{"compound": "rutile SnO₂", "space_group": "P4₂/mnm", "system": "(001) biaxial strain, ε∥ = -1.5%, ε⊥ = 0", "method": "PBEsol+SOC", "effective mass of electrons [m0]": 0.19, "measured": "unstrained SnO2 (P42/mnm): electron mass 0.3 m_e (density-of-states)"}
{"compound": "3C-Ag", "system": "-1.5% biaxial strain parallel to (001)", "method": "DFT (PBEsol)", "maximum distance from Ag to its first-shell neighbors [Å]": 2.879}
{"compound": "B2 RhAl", "space_group": "Pm-3m", "system": "at 6 GPa", "method": "DFT (PBEsol)", "e-ph coupling constant": 0.110, "mean free path of electrons at 300 K [nm]": 61.12}
{"compound": "trigonal Be1 Cd1 S1 Se1", "space_group": "P3m1", "method": "PET-OMat-S (machine-learned potential)", "bulk modulus B [GPa]": 59}
{"compound": "bcc Rb", "method": "DFT (r2SCAN)", "C44 [GPa]": 1.89, "unscreened plasma energy averaged over polarisation directions [eV]": 3.830, "orientation-averaged ρλ product [10⁻¹⁶ Ω m²]": 26.35, "measured": "C44 1.71 GPa (cubic, single crystal, 170 K), plasma energy 3.65 eV (from optical plasma edge, core polarisation neglected)"}
{"compound": "HfRuN", "space_group": "P3m1", "method": "MACE-MPA-0 (machine-learned potential)", "lowest optical phonon frequency at Γ (imaginary shown as negative) [cm⁻¹]": 62.84}
{"compound": "tetragonal C2 Si1 Ti1", "space_group": "P4̄m2", "system": "-2% biaxial strain parallel to (110)", "method": "GW (G0W0@PBE)", "computed Eg [eV]": 0.77}
{"compound": "rock-salt SrTe", "space_group": "Fm3̄m", "method": "DFT (PBEsol)", "computed Eg [eV]": 1.55, "measured": "smallest direct gap 3.6 eV (optical spectroscopy)"}
{"compound": "galena (PbS)", "space_group": "Fm3̄m", "method": "WC", "formation energy [eV per atom]": -0.56, "measured": "formation enthalpy -100 kJ/mol, or -0.518 eV/atom (298 K)"}
{"compound": "half-Heusler LiZnN", "system": "pressure: 10 GPa", "method": "DFT (PBEsol)", "volume [Å³/atom]": 8.9, "measured": "LiZnN (F-43m) at ambient pressure: volume 9.67 Å³/atom (diffraction)"}
{"compound": "O3-NaCoO₂", "space_group": "R3̄m", "method": "PET-OMAD-S (machine-learned potential)", "remark": "without LO-TO splitting", "highest-frequency Γ mode without LO–TO splitting [cm⁻¹]": 579, "measured": "highest zone-centre phonon 586 cm⁻¹ (powder, Raman scattering)"}
{"compound": "hexagonal H1 Se1 Y1", "space_group": "P6̄m2", "system": "uniaxially strained by +2.4% along [112̄0], zero transverse strain", "method": "GW (G0W0@PBE)", "computed Eg [eV]": 2.28}
{"compound": "tetragonal Al2 Ti1 W1", "space_group": "P4/mmm", "method": "DFT (PBEsol)", "C44 [GPa]": 112.0, "unscreened plasma energy averaged over polarisation directions [eV]": 5.002, "ab-plane unscreened plasma frequency [eV]": 4.758, "ħω_p,c [eV]": 5.459, "orientation-averaged ρλ product [10⁻¹⁶ Ω m²]": 10.65, "product of resistivity and electron mean free path in the ab plane [10⁻¹⁶ Ω m²]": 11.12}
{"compound": "hexagonal Nb1 P2", "space_group": "P6/mmm", "method": "DFT (PBEsol)", "density of states within about 0.2 eV of the Fermi energy [states/eV per atom]": 0.693, "mean carrier speed at the Fermi energy [10⁵ m/s]": 6.393, "unscreened plasma energy averaged over polarisation directions [eV]": 8.688, "ab-plane unscreened plasma frequency [eV]": 8.612, "ħω_p,c [eV]": 8.837, "orientation-averaged ρλ product [10⁻¹⁶ Ω m²]": 5.639}
{"compound": "cubic Au5 Ca1", "space_group": "F4̄3m", "method": "SCAN", "density of states within about 0.2 eV of the Fermi energy [states/eV per atom]": 0.292}
{"compound": "zinc-blende ZnS", "system": "-1.5% biaxial strain parallel to (001)", "method": "WC", "effective mass of electrons [m0]": 0.17, "measured": "unstrained ZnS (zincblende, F-43m): electron mass 0.3 m_e (298 K)"}
{"compound": "B2 AuZn", "space_group": "Pm3̄m", "system": "pressure: 10 GPa", "method": "DFT (PBEsol)", "cell length a [Å]": 3.067, "volumetric mass density [g/cm^3]": 15.10, "⟨dNN⟩ [Å]": 2.656, "minimum distance from Au to its nearest neighbors [Å]": 2.656, "maximum distance from Au to its first-shell neighbors [Å]": 2.656, "relative volume variation [%]": -5.793, "measured": "AuZn (β' cP2, Pm-3m) at ambient pressure: a = 3.15 Å"}
{"compound": "rhombohedral Al4 N1 P3", "space_group": "R3m", "method": "DFT (PBEsol)", "remark": "without LO-TO splitting", "highest-frequency Γ mode without LO–TO splitting [cm⁻¹]": 680}
{"compound": "rock-salt ZrC", "space_group": "Fm-3m", "system": "at 4 GPa", "method": "DFT (r2SCAN)", "e-ph coupling constant": 0.181, "mean free path of electrons at 300 K [nm]": 22.80}
{"compound": "In", "space_group": "I4/mmm", "method": "DFT (PBEsol)", "remark": "doubtful: the cell's symmetry or starting geometry may have kept it from a lower structure", "cell length a [Å]": 3.376, "c-axis length [Å]": 4.491, "measured": "a = 3.253 Å (tetragonal)"}
{"compound": "cubic S3 Se1 Zn4", "space_group": "P4̄3m", "method": "HSE06@PBE", "computed Eg [eV]": 3.03}
{"compound": "tetragonal Ag1 Cu2 Rh1", "space_group": "P4/mmm", "method": "DFT (PBE)", "remark": "doubtful: it includes the strain energy of another functional's geometry", "formation energy [eV per atom]": 0.13}
{"compound": "monoclinic As1 Nb2 P3", "space_group": "Cm", "method": "DFT (LDA)", "remark": "doubtful: it includes the strain energy of another functional's geometry", "ΔH_mix relative to NbAs₂ (C2/m) and NbP₂ (C2/m) [meV per atom]": 10.62}
{"compound": "Ti2PtAl", "space_group": "P3m1", "system": "on the lattice of Ti2CuAl", "method": "PBE+rVV10L", "density of states within about 0.2 eV of the Fermi energy [states/eV per atom]": 0.719}